| Formula | Symmetry | System | Functional | Remark | Result | experimental value |
|---|---|---|---|---|---|---|
| monoclinic Cl4 Sn1 | P2/c, monoclinic | - | PBE+D3(BJ) | - | lowest Γ-point phonon frequency excluding acoustic modes (imaginary reported as negative) 42.28 cm^-1; ε_∞ (isotropic average) 3.479; long-wavelength index of refraction (isotropic average) 1.865 | - |
| orthorhombic Al3 As2 In1 P2 | Pmm2, orthorhombic | +1.6% axial strain along [100] at fixed cross-section | GGA-PBE | - | hole effective mass m_h* harmonically averaged over directions 0.236 m0; strain energy per atom 2.331 meV per atom; longitudinal stress in uniaxial tension (+) or compression (−) 1.989 GPa | - |
| tetragonal Ag1 F4 Ni1 Tl1 | I4mm, tetragonal | - | LDA+U | - | m_e* 0.68 m0 | - |
| orthorhombic Fe2 P1 Si1 | Pmc2_1, orthorhombic | spin-polarized, FM | GGA-PBE | - | E_f -0.5 eV atom⁻¹ | - |
| V5B2Si T2 phase | - | - | GGA-PBE | - | average volume per atom 11 A^3/atom | volume 11.38 Å³/atom (diffraction) |
| trigonal S5 Se3 W4 | P3m1, trigonal | -3% isotropic strain within the (0001) plane | PBE+D3(BJ) | - | unit-cell edge length a 3.102 Å; c-axis lattice parameter 25.01 Å; mass per unit volume 9.022 g/cc; average nearest-neighbor distance ⟨d_NN⟩ 2.423 Å; minimum first-shell coordination distance d_min of Se 2.513 Å; maximum distance from Se to its first-shell neighbors 2.514 Å | - |
| Na4MgTe2Cl2 | I4/mmm | -1.5% uniaxial strain along [110] | HSE | doubtful: the step to a band edge, which was taken from another method's bands, may not hold here | calculated energy gap 1.4 eV | - |
| trigonal C1 Ge2 Si1 | P3m1, trigonal | +1.5% isotropic strain within the (0001) plane | LDA | - | calculated energy gap 0.0 eV | - |